First-principles data

InSn₂Br₅ (P2₁/c) / r2SCAN+rVV10 / net spin moment 0.00 μ_B/atom
Cd2PbAs2 (P-3m1) / r2SCAN with spin-orbit coupling / electronic band gap (r2SCAN meta-GGA, SOC included) 0.00 eV
Li₃Lu₂Te₄ (R3̄m) / r2SCAN+rVV10 / spectral width of the transparent region above the lowest plasmon frequency 0.00 eV / hyperbolic bandwidth 0.48 eV / C*ab 15 / CIELAB L* 51 / a* (CIE 1976 L*a*b*) 1 / yellowness (b*) -14
PtHg₂ (P4/mmm) / phonons alone in PBEsol, at 300 K / 300 K mean free path of conduction electrons 18.0 nm
SrMn₂N₂ (I4/mmm) / DFT-r2SCAN / formation energy -0.64 eV/atom
TlBiO₂ (P2) / DFT-HSE06 / computed Eg (direct) 2.56 eV / density 8.39 g/cm³ / ΔE vs. competing phases 27 meV/atom
Li₄Cr₃MoO₈ (R3̄m) / r2SCAN+U / net spin moment 0.38 μ_B/atom
Nb₂MoOs (Fm3̄m) / DFT-PBEsol / electrical resistivity of a square nanowire 8 nm wide at 300 K 27.6 μΩ·cm
Li₂WO₃(TeO₃) (P3) / r2SCAN+rVV10 / atomic volume 11.2 A^3/atom [experiment: Li2WO3(TeO3) (P21/c): volume = 12.21 Å³/atom (293 K, diffraction)]
In2S3 (I41md) / DD-r2SCANH with spin-orbit coupling / computed bandgap 3.69 eV [experiment: In2S3 (β, I41/amd): band gap = 2.0 eV (direct)]
Pd₅GaSn₂ (I4/mcm) / DFT-r2SCAN / atomic volume 16.6 A^3/atom
BaCaCl8 (P2/m) / r2SCAN+rVV10 / formation energy -1.76 eV/atom
K2Na4Te5 (Immm) / DFT-r2SCAN / density 3.65 g/cm³ / ΔE vs. competing phases 82 meV/atom / cohesive energy Ec 2.51 eV/atom
PbFCl-type ZrOS / DFT-r2SCAN (remark: without LO-TO splitting) / top zone-centre optical mode 571 cm⁻¹
NbON (Pca2₁) / DFT-r2SCAN / net spin moment 0.00 μ_B/atom
LiMgPtGe (F4̄3m) / DFT-PBEsol / atomic volume 14.8 A^3/atom